{"formula": "zinc-blende SnGe", "xc": "PET-OMat-S (machine-learned potential)", "bulk modulus [GPa]": 43}
{"formula": "In2Ga3AlP6", "sg": "Cm", "xc": "MACE-MPA-0 (machine-learned potential)", "bulk modulus [GPa]": 78}
{"formula": "TiAl3O6", "sg": "R3", "xc": "MACE-MPA-0 (machine-learned potential)", "bulk modulus [GPa]": 215}
{"formula": "germanium", "xc": "PET-OMAD-S (machine-learned potential)", "bulk modulus [GPa]": 63, "measured": "bulk modulus = 74 GPa (ultrasonic transit times to 6 GPa)"}
{"formula": "rock-salt SnP", "sg": "Fm-3m", "xc": "PET-OMAD-S (machine-learned potential)", "bulk modulus [GPa]": 78}
{"formula": "Al2SeS", "sg": "P63mc", "xc": "PET-OMAD-S+D3(BJ) (machine-learned potential)", "bulk modulus [GPa]": 38}
{"formula": "Rb2PdAgF6", "sg": "I4/mmm", "xc": "PET-MAD-S 1.6 (machine-learned potential)", "bulk modulus [GPa]": 62}
{"formula": "InGaAl2O6", "sg": "R3", "xc": "SevenNet-l3i5+D3(BJ) (machine-learned potential)", "bulk modulus [GPa]": 200}